DFT results

According to rVV10, rhombohedral Bi$_2$Se$_3$ (remark: doubtful: the gap is so narrow that the bands may be crossed or inverted) has a calculated smallest direct gap of 0.117 eV. As measured, it has a band gap of 0.2 eV (trigonal layered, optical measurement).

According to PBEsol, Al$_3$GaZn$_2$O$_8$ (space group R$\bar{3}$m) (-1.2% biaxial strain parallel to (0001)) has a calculated smallest direct gap of 3.625 eV.

According to HSEsol, BaHfAs2O8 (space group C2/m) (at 16 GPa) has a calculated smallest direct gap of 5.619 eV.

At the GLLB-SC level, AlGa$_2$As$_3$ (space group I$\bar{4}$m2) shows a calculated smallest direct gap of 1.605 eV.

At the r2SCAN+SOC level, Pb$_3$MgS$_2$Se$_2$ (space group R3m) shows a calculated smallest direct gap of 0.435 eV.

At the evGW0@r2SCAN level, AlGaBP$_3$ (space group P3m1) (+0.75% biaxial strain parallel to (0001)) shows a calculated smallest direct gap of 2.048 eV.

According to HSE06, Al$_5$Ga$_2$P$_7$ (space group R3m) (with the lattice vectors of Ga$_2$Al$_5$As$_7$) has a calculated smallest direct gap of 2.398 eV.

At the HSEsol+SOC level, InGa7Se6S2 (space group P3m1) (+1% uniaxial strain along [11-20]) shows a calculated smallest direct gap of 1.561 eV.